Computed values

Task: estimate the PW91 result for the (010) facet of orthorhombic InS (Pnnm) (slab thickness = 16.0 Å).
Answer: calculated bandgap 0.00 eV
As measured, bulk InS (orthorhombic, Pnnm) has a band gap of 2.11 eV (single crystal, 10 K, optical absorption).

Task: estimate the hybrid DFT (HSE06) result for the (110) facet of rock salt AgCl (slab thickness = 15.4 Å).
Answer: CBM depth below vacuum 4.05 eV
Experiment gives AgCl (Fm-3m) an electron affinity of 3 eV.

Q: What does DFT (r2SCAN) give for the (112̄0) facet of CuPt-ordered In₀.₅Ga₀.₅As (slab thickness = 4.2 Å) (remark: doubtful: it includes the strain energy of another functional's geometry)?
A: The surface energy σ is 0.47 J/m^2.

Task: estimate the optB88-vdW result for a neutral missing nitrogen atom (VN) (next to 3 Ti and 3 Zr) in rhombohedral ordered Zr₀.₅Ti₀.₅N (R3̄m) (32-atom supercell).
Answer: density of states within about 0.4 eV of the Fermi energy 0.373 states/eV per atom

Q: What does DFT (LDA) give for a neutral missing selenium atom (VSe) (site 1 of 3) in monoclinic SnPb₄Se₅ (C2/m) (30-atom supercell, elemental reference states) (remark: doubtful: it includes the strain energy of another functional's geometry)?
A: The E_form is 2.30 eV.

Q: What does PBE+D3(BJ) give for the (101̄0) facet of NiAs-type CuSn (slab thickness = 14.2 Å) (remark: doubtful)?
A: The density of states within about 0.2 eV of the Fermi energy is 0.383 states/eV per atom.

Task: estimate the DFT (LDA) result for the (11-20) surface of δ-AuSn (P63/mmc) (6.5 Å film).
Answer: E_vac − EF 4.64 eV

Q: What does PET-MAD-S 1.6 (machine-learned potential) give for monoclinic InSc₅N₆ (C2/m)?
A: The Hill shear modulus is 144.9 GPa, the modulus of elasticity (Hill average) is 347.2 GPa, the Poisson's ratio (Hill) is 0.198, the vL (polycrystal) is 8.692 km s⁻¹, the polycrystalline transverse sound velocity is 5.332 km s⁻¹ and the Debye temperature derived from elastic moduli is 776.2 K.

Q: What does DFT (PBEsol) give for a neutral missing magnesium atom (VMg) (6-fold site) in trigonal Mg₃P₂ (P3̄m1) (30-atom supercell) (remark: doubtful: the moment doesn't fit the electron count, so bands are partly filled on this k-mesh)?
A: The M_tot per cell is 0.836 μB and the largest local spin magnetic moment μ_spin is 0.038 μB.

Task: estimate the DFT (PBE) result for a neutral missing silicon atom (VSi) in orthorhombic MgSiN₂ (32-atom supercell) (remark: doubtful: the moment doesn't fit the electron count, so bands are partly filled on this k-mesh).
Answer: M_tot per cell 2.989 μB and largest local spin magnetic moment μ_spin 0.768 μB

Q: What does DFT (PBE) give for rock salt ZnO?
A: The mean atomic volume is 10.2 Å³ per atom.
As measured, ZnO (P63mc) has a volume of 11.90 Å³/atom (293 K, diffraction).

Task: estimate the DFT (r2SCAN) result for a neutral missing niobium atom (VNb) in orthorhombic Nb₂TaCN₂ (Immm) (30-atom supercell) (remark: doubtful: the cells may differ in a second way, such as a distortion that only some of them made, so their differences needn't come from the stated change).
Answer: density of states within about 0.4 eV of the Fermi energy 0.340 states/eV per atom

Q: What does PET-OMAD-S (machine-learned potential) give for cubic ordered CdSe₀.₂₅S₀.₇₅ (P4̄3m)?
A: The formation energy per atom is -0.61 eV per atom.

Q: What does DFT (PBE) give for the neutral magnesium self-interstitial (Mgᵢ) in wurtzite MgO (P6₃mc) (supercell of 36 atoms, under magnesium-rich conditions) (remark: doubtful: it includes the strain energy of another functional's geometry)?
A: The E_form is 5.20 eV.

Q: What does LAK give for a substitutional phosphorus impurity at the sulfur site (PS) (4-fold site) in tetragonal Co₉S₈ (I4/mmm) (1/16 substitution)?
A: The density of states within about 0.4 eV of the Fermi energy is 0.446 states/eV per atom.

Task: estimate the Vashishta (force field) result for α-cristobalite SiO₂.
Answer: mean atomic volume 13.5 Å³ per atom
In the lab, it shows a volume of 14.36 Å³/atom (301 K, diffraction).

Task: estimate the DFT (PBE) result for a substitutional arsenic impurity at the sulfur site (AsS) (site 1 of 2) in a sheet of Hf₃S₅Se (5% As doping).
Answer: E_vac − EF 6.07 eV

Q: What does DFT (PBE) give for C substituting for N (next to 5 Ta and 1 W) in Ta3W2Cr3N4 (P4mm) (12.5% C)?
A: The cell parameter a is 3.033 angstrom, the c lattice constant is 15.00 angstrom, the average distance from the dopant site to its 6 nearest neighbors is 2.194 angstrom and the relative variation of the volume per atom is 0.362 %.

Q: What does DFT (PBEsol) give for the (010) facet of monoclinic ordered In₀.₄Ga₀.₂Al₀.₄P (Cm) (slab thickness = 8.0 Å)?
A: The CBM depth below vacuum is 4.06 eV.

Task: estimate the DFT (PBE) result for the neutral oxygen self-interstitial (Oᵢ) in tetragonal ordered Zn₂Ge₀.₅Si₀.₅O₄ (I4̄) (42-atom supercell).
Answer: maximum displacement of a host atom from its unrelaxed position 0.750 angstrom

Task: estimate the HSE06@PBE result for wurtzite ZnS (P63mc).
Answer: calculated bandgap 3.47 eV
Measurements on it find a band gap of 3.91 eV (2H, 2 K, gap at Gamma).

Q: What does revPBE give for orthorhombic NiPdCoMn (Pmm2)?
A: The density of states within about 0.2 eV of the Fermi energy is 0.700 states/eV per atom, the mean carrier speed at the Fermi energy is 3.132 10⁵ m/s, the spin polarization around the Fermi energy is -51.76 % and the largest local spin magnetic moment μ_spin is 3.504 μB.

Q: What does PBE+D3(BJ) give for the (10-10) surface of wurtzite BP (P63mc) (5.5 Å film) (remark: doubtful: it includes the strain energy of another functional's geometry)?
A: The surface energy σ is 1.86 J/m^2.

Q: What does DFT (PBE) give for the (001) facet of orthorhombic InCuAu (Cmcm) (slab thickness = 6.8 Å)?
A: The surface energy σ is 0.76 J/m^2.

Q: What does DFT (PBE) give for L12 Au₃Pt?
A: The ρ is 18.84 g/cm3, the avg. NN distance rNN is 2.904 angstrom, the cell parameter a is 4.107 angstrom, the mean nearest-neighbour (NN) distance of gold for a coordination number of 12 is 2.904 angstrom and the mean nearest-neighbour (NN) distance of platinum for a coordination number of 12 is 2.904 angstrom.

Task: estimate the DFT (PBEsol) result for triclinic TaLi₄KO₅ (P1̄) (remark: doubtful).
Answer: hole eff. mass (directional harmonic avg.) 2.304 m₀

Task: estimate the DFT (r2SCAN) result for a neutral tin-on-lead antisite defect (SnPb) in a sheet of PbSi₃C₃Sn (32-atom supercell, elemental reference states) (remark: doubtful: it includes the strain energy of another functional's geometry).
Answer: E_form -0.14 eV

Q: What does DFT (PBEsol) give for Ca substituting for Y in YNbO4 (P2/c) (1 in 4)?
A: The substitutional energy is 4.10 eV.

Task: estimate the DFT (r2SCAN) result for the (100) facet of tetragonal CuLaSbO (P4/nmm) (slab thickness = 4.1 Å).
Answer: density of states within about 0.2 eV of the Fermi energy 0.737 states/eV per atom

Task: estimate the HSE06@PBE result for Sb2SSeI2 (Pmn21).
Answer: calculated largest eigenvalue gap in the neighborhood of the Fermi level 2.093 eV and calculated energy gap between occupied and unoccupied states 2.093 eV

Q: What does DFT (r2SCAN) give for YSc3In4Al4N12 (P3m1)?
A: The conduction-band effective mass is 0.58 m₀.

Task: estimate the DFT (PBEsol) result for the (100) facet of orthorhombic NiTiGeSi (Pmn2₁) (slab thickness = 3.8 Å).
Answer: density of states within about 0.2 eV of the Fermi energy 0.630 states/eV per atom